DFT results

At the r²SCAN+rVV10 level, the (0 1 0) surface plane of monoclinic In3AsTe3 (Cm) shows an ionization potential of 5.1 eV. At the r²SCAN+rVV10 level, the (11-20) surface of ZnInON (P3m1) shows an ionization potential of 5.5 eV. At the r2SCAN level, the (1 1 -2) surface plane of monoclinic BaSn(AsO4)2 (C2/m) shows an ionization potential of 7.5 eV. According to r2SCAN, the (2 0 1) surface plane of monoclinic ZnGa2Ge3Te2 (C2) has an ionization potential of 5.0 eV. According to LDA, the (0001) surface plane of hexagonal perovskite Ba5Ta4O15 has an ionization potential of 5.2 eV. According to r²SCAN+rVV10, the (1 0 1) surface plane of tetragonal Li2CN2 (I4/mmm) has an ionization potential of 4.7 eV. At the r2SCAN level, the (0 0 1) surface plane of tetragonal Rb2BaNb2O7 (I4/mmm) shows an ionization potential of 3.6 eV. At the r²SCAN+D4 level, the (11-1) surface of AlC4N2H4Br3 (C2/c) shows an ionization potential of 7.0 eV. According to r²SCAN+rVV10, the (1 1 1) surface plane of tetragonal LiCaSb (P4/nmm) has an ionization potential of 4.3 eV. At the r²SCAN+rVV10 level, the (2 1 0) surface plane of tetragonal ordered ZnTe0.8Se0.2 (I-4) shows an ionization potential of 5.5 eV. At the r²SCAN+rVV10 level, the (0 0 1) surface plane of lakargiite (CaZrO3) shows an ionization potential of 6.2 eV. According to r2SCAN, the (1 1 -1) surface plane of monoclinic TiSnO4 (P2/c) has an ionization potential of 7.5 eV. At the r2SCAN level, the (11-20) surface plane of rhombohedral NaSr3RuO6 (R-3c) shows an ionization potential of 3.2 eV. According to r2SCAN, the (0001) surface plane of trigonal Sr5Ta4O15 (P-3c1) has an ionization potential of 5.4 eV. According to r2SCAN, the (1 0 -1) surface plane of monoclinic Li3Ba2TaN4 (C2/c) has an ionization potential of 2.1 eV. Experiment gives the (110) surface of GaSb (F-43m) an ionisation energy of 4.91 eV ((110) face). At the r²SCAN+rVV10 level, the (1 1 0) surface plane of zinc-blende GaSb (F-43m) shows an ionization potential of 4.7 eV. According to r2SCAN, the (0 1 0) surface plane of orthorhombic Li3BiSiO5 (Pna2_1) has an ionization potential of 4.8 eV. At the r2SCAN level, the (2-1-12) surface plane of trigonal BaSiTeO6 (P312) shows an ionization potential of 6.4 eV. According to r2SCAN, the (11-20) surface of MgZrO3 (R3c) has an ionization potential of 6.9 eV. At the r2SCAN level, the (11-20) surface plane of rhombohedral Ba4RuO6 (R-3c) shows an ionization potential of 1.7 eV. According to r2SCAN, the (10-14) surface plane of rhombohedral ordered KBr0.5Cl0.5 (R-3m) has an ionization potential of 6.2 eV. According to r2SCAN, the (0 1 0) surface plane of monoclinic BaSnO2 (P2_1/c) has an ionization potential of 3.6 eV. According to r²SCAN+rVV10, the (110) surface of Ba2ZnN2 (I4/mmm) has an ionization potential of 2.7 eV. According to r2SCAN, the (110) surface of MgTa2O6 (P42/mnm) has an ionization potential of 8.0 eV.